DFT results

With r2SCAN, we obtain for Ta2VIr (Fm-3m) a cell volume per atom of 15.7 A^3/atom.
With r2SCAN, we obtain for InGa2AlO6 (Pna21) a cell volume per atom of 10.8 A^3/atom.
Calculations on DySCl (P21/c) with r2SCAN+rVV10 yield a cell volume per atom of 24.1 A^3/atom.
In the lab, Ni3(PO4)2 (P21/c) shows a volume of 10.65 Å³/atom (diffraction). Calculations on sarcopside-type nickel phosphate with r2SCAN+U yield a cell volume per atom of 10.7 A^3/atom.
With PBEsol, we obtain for Y6Pd2Zn (Immm) a cell volume per atom of 25.0 A^3/atom.
As measured, AlN (P63mc) has a volume of 10.43 Å³/atom (diffraction). With HSE06+D3, we obtain for wurtzite aluminum nitride (P63mc) a cell volume per atom of 10.1 A^3/atom.
With r2SCAN, we obtain for SrSn2O3 (Pnma) a cell volume per atom of 18.7 A^3/atom.
Experimentally, BaB2Se6 (Cmce) has a volume of 24.85 Å³/atom (diffraction). Calculations on BaB2Se6 (C2/m) with r2SCAN yield a cell volume per atom of 26.5 A^3/atom.